## BaSrTi2O6 (Amm2), +2.4% biaxial strain in the (001) plane, other dimensions held
DFT (PBE) results
theoretical smallest direct gap: 2.396 eV
observed: BaSrTi2O6 (alloy, Pm-3m): smallest direct gap 3.96 eV (film, optical transmittance)

## wurtzite aluminum phosphide
PBE0@PBE results
theoretical smallest direct gap: 3.812 eV
observed: AlP (F-43m): smallest direct gap 3.6 eV (298 K, at zone centre)

## LiGaAsCl (I212121), at 1.5 GPa
HSE06@PBE results
remark: doubtful: the step to a band edge, which was taken from another method's bands, may not hold here
theoretical smallest direct gap: 1.819 eV

## beta-magnesium hydride (Pa$\bar{3}$)
LAK results
theoretical smallest direct gap: 4.151 eV

## SnGeSi$_2$O$_8$ (C2), biaxially strained by -1.5% in the (001) plane
HSE06@PBE results
theoretical smallest direct gap: 5.153 eV

## TaNbO$_5$ (Pm)
HSE06@PBE results
theoretical smallest direct gap: 4.311 eV

## WSeTe (P3m1)
DFT-LDA results
theoretical smallest direct gap: 0.672 eV

## Mg$_2$GeSiO$_6$ (R3), biaxially strained by -1.2% in the (0001) plane
HSE06@PBE results
theoretical smallest direct gap: 6.866 eV

## CuAu-I AlGaAs$_2$, +0.5% [100] uniaxial strain
HSE06 hybrid DFT results
theoretical smallest direct gap: 2.046 eV

## AgTaO3 (Pm-3m)
HSE06@PBE results
theoretical smallest direct gap: 4.152 eV

## Ga$_3$Al$_3$P$_4$As$_2$ (Pmm2), +2% [010] uniaxial strain
DFT (PBE) results
theoretical smallest direct gap: 1.236 eV

## PbZn$_2$S$_2$Se (P3m1)
HSEsol results
theoretical smallest direct gap: 1.361 eV

## In$_2$GaAl$_2$P$_5$ (R3m), +1.2% [1$\bar{1}$00] uniaxial strain
HSE06 hybrid DFT results
theoretical smallest direct gap: 1.922 eV

## Sn$_2$Ge$_2$Se$_3$Te (Pm), +0.8% [010] uniaxial strain
HSE06@PBE results
theoretical smallest direct gap: 0.911 eV

## Ca2ZnO2Cl2 (I4/mmm), at 15 GPa
r2SCAN meta-GGA results
theoretical smallest direct gap: 3.637 eV

## double perovskite LiSr$_2$ReO$_6$ (Fm$\bar{3}$m)
PBE0 results
theoretical smallest direct gap: 3.907 eV